With GGA-PBEsol, we obtain for the (110) surface of Ba3Mg4La (P4/mmm) (14.6 Å film) a mean density of states in a window of roughly ±0.2 eV centred on EF of 1.145 states/eV per atom.
With GGA-PBEsol, we obtain for the La₂NiGaSi₂ (010) surface (Imm2) (film thickness 4.2 Å) a workfunction of 3.02 eV.
With r2SCAN meta-GGA, we obtain for the (010) surface of Hf3PTe3 (P21/m) (5.7 Å film) a surface formation energy of 1.00 J m⁻².
With vdW-DF2, we obtain for a sheet of HfTeSe4 (P2/m) (1 layer) a CBM effective mass of 0.16 m0.
With SOGGA, we obtain for TiV₅ (P2/m) a mean density of states in a window of roughly ±0.4 eV centred on EF of 1.634 states/eV per atom.
Calculations on the Ba₂SrMg (110) surface (P4/mmm) (film thickness 12.2 Å) with GGA-PBEsol yield a surface formation energy of 0.41 J m⁻².
With GGA-PBEsol, we obtain for hexagonal ZrO (P-62m) a mean density of states in a window of roughly ±0.2 eV centred on EF of 0.052 states/eV per atom.
Calculations on Ba₁₀Sr₅O₁₃Br₂ (P1) (distant pair) with PET-OMat-S (machine-learned potential) yield an E(pair) − E(isolated defects) of 1.085 eV.
With HSE06+D3(BJ), we obtain for HfSnPtSe₆ (R3) a theoretical VBM–CBM gap of 1.36 eV.
With HSE06 hybrid DFT, we obtain for the ZnVO₃ (001) surface (P1̄) (film thickness 10.0 Å) an IP of 6.78 eV.
Experiment gives Ni (Fm-3m) an ordered moment of 0.6 μB (for Ni, reduced to saturation at 0 K). Calculations on nickel (Ni) (R3̄m) with LDA (VWN) yield a mean density of states in a window of roughly ±0.4 eV centred on EF of 1.631 states/eV per atom, a DOS spin polarization near EF of -66.04 % and a maximum atom-resolved spin moment of 0.662 μB.
Calculations on a two-dimensional structure of GaAlSe₃ with GAM yield an IP of 6.07 eV.